First-principles data

ordered Zr0.5Ti0.5TaSi2 (space group No. 25) by PBE → DOS within ~0.2 eV of EF 0.483 states/eV per atom
BiRuO3 (space group No. 161) by LAK (remark: doubtful: it relaxed to a cell whose proportions differ from the given one's by over 8%) → DOS within ~0.2 eV of EF 0.689 states/eV per atom
Mo2Pt2Cu (space group No. 107), on the lattice of Mo2Ag2Cu by PBE → DOS within ~0.2 eV of EF 0.652 states/eV per atom
TaRe (space group No. 65), +1% uniaxial strain along [010] by PBEsol → DOS within ~0.2 eV of EF 0.517 states/eV per atom, ⟨vF⟩ 6.854 10⁵ m/s, elastic strain energy 1.638 meV atom⁻¹, uniaxial stress (+ tensile, − compressive) 3.136 GPa
rutile iron(II) fluoride (space group No. 136), on the lattice of MnF2 by PBEsol → DOS within ~0.2 eV of EF 1.404 states/eV per atom, degree of spin polarisation around EF -100 %, largest atomic spin magnetic moment 3.431 μ_B; vs experiment: unstrained FeF2 (rutile, P42/mnm): ordered moment 3.93 μB (single crystal, for Fe, high-energy nonresonant magnetic x-ray diffraction)
Cd3BN3 (space group No. 123), -1% uniaxial strain along [100] by r2SCAN → DOS within ~0.2 eV of EF 0.076 states/eV per atom, elastic strain energy 0.699 meV atom⁻¹, uniaxial stress (+ tensile, − compressive) -1.635 GPa
FeIr3 (space group Pm-3m) by LDA → DOS within ~0.2 eV of EF 1.071 states/eV per atom
VSn2 (space group No. 181), +1.2% uniaxial strain along [0001] by PW91 → DOS within ~0.2 eV of EF 0.699 states/eV per atom, degree of spin polarisation around EF 29.72 %, largest atomic spin magnetic moment 0.612 μ_B
Mg2Ag3In3 (space group No. 187) by BLYP → DOS within ~0.2 eV of EF 0.319 states/eV per atom
HfZrCN (space group P2/m), started as P2/m (form 1) by PBE → DOS within ~0.2 eV of EF 0.252 states/eV per atom
CaTa2Pb2 (space group No. 129) by PBEsol → DOS within ~0.2 eV of EF 1.397 states/eV per atom
In2O2Te (space group No. 139) by vdW-DF-cx → DOS within ~0.2 eV of EF 0.210 states/eV per atom
RuNiAl4 (space group No. 139), -1.5% biaxial strain in the (001) plane, other dimensions held by PBEsol → DOS within ~0.2 eV of EF 0.454 states/eV per atom, elastic strain energy 6.932 meV atom⁻¹, ⟨σ∥⟩ (tension positive) -4.755 GPa
Y2Fe2O3S3 (space group No. 115) by PBEsol → DOS within ~0.2 eV of EF 0.648 states/eV per atom, degree of spin polarisation around EF -60.22 %, largest atomic spin magnetic moment 1.689 μ_B
BiTiO3 (space group No. 221), at 2 GPa by PBE+rVV10L+U → DOS within ~0.2 eV of EF 0.453 states/eV per atom
La2AuAgAl6 (space group No. 99) by PBE → DOS within ~0.2 eV of EF 0.257 states/eV per atom
ordered Ti0.25Zr0.5Hf0.25Si (space group No. 25) by vdW-DF-cx → DOS within ~0.2 eV of EF 0.449 states/eV per atom
Fe4Pd2PtNi (space group No. 12), on the lattice of Fe4Co2PtNi by PBE → DOS within ~0.2 eV of EF 0.574 states/eV per atom, degree of spin polarisation around EF -46.96 %, largest atomic spin magnetic moment 2.738 μ_B
ZrTa2C3 (space group P-3m1) by PBE → DOS within ~0.2 eV of EF 0.284 states/eV per atom
Ta3Al5 (space group No. 47), +1.2% biaxial strain in the (010) plane by r2SCAN → DOS within ~0.2 eV of EF 0.435 states/eV per atom, elastic strain energy 3.401 meV atom⁻¹, ⟨σ∥⟩ (tension positive) 2.773 GPa
CoAg (space group No. 123), on the lattice of CoPt by SCAN → DOS within ~0.2 eV of EF 0.397 states/eV per atom, degree of spin polarisation around EF -42.51 %, largest atomic spin magnetic moment 1.954 μ_B
body-centered cubic vanadium, at 5 GPa by r²SCAN+rVV10 → DOS within ~0.2 eV of EF 1.601 states/eV per atom, ⟨vF⟩ 4.283 10⁵ m/s, ħω_p (directional average) 8.460 eV, bulk resistivity × MFP, directional mean 3.441 10⁻¹⁶ Ω m²; vs experiment: V (Im-3m) at ambient pressure: plasma energy 5.16 eV (Drude fit by eye to infrared optical constants)
TiCr2Ge6 (space group C222) by PBE → DOS within ~0.2 eV of EF 0.383 states/eV per atom, degree of spin polarisation around EF -9.79 %, largest atomic spin magnetic moment 1.140 μ_B
TaNi (space group No. 129), at 7.5 GPa by PBE → DOS within ~0.2 eV of EF 0.536 states/eV per atom, ⟨vF⟩ 4.573 10⁵ m/s
LiMg2 (space group No. 164) by PBE+D3(BJ) → DOS within ~0.2 eV of EF 0.434 states/eV per atom
WReSe4 (space group No. 187), at 6 GPa by r²SCAN+rVV10 → DOS within ~0.2 eV of EF 0.534 states/eV per atom
CuAl3 (space group No. 166), +0.5% biaxial strain in the (11-20) plane by PBE → DOS within ~0.2 eV of EF 0.358 states/eV per atom, elastic strain energy 0.161 meV atom⁻¹
L1₁-ordered PtCu by LDA (remark: doubtful) → DOS within ~0.2 eV of EF 0.406 states/eV per atom
Pt2Cu3 (space group No. 194) by PBE → DOS within ~0.2 eV of EF 1.004 states/eV per atom
rock-salt ZrO (space group Fm-3m) by PBE → DOS within ~0.2 eV of EF 0.489 states/eV per atom
CoPdGe2 (space group Pmn21), -1.5% uniaxial strain along [100] by LDA → DOS within ~0.2 eV of EF 0.391 states/eV per atom, elastic strain energy 0.757 meV atom⁻¹, uniaxial stress (+ tensile, − compressive) -0.920 GPa
ordered ZnS0.5Se0.5 (space group No. 166) by PBEsol → DOS within ~0.2 eV of EF 0.228 states/eV per atom, ⟨vF⟩ 4.039 10⁵ m/s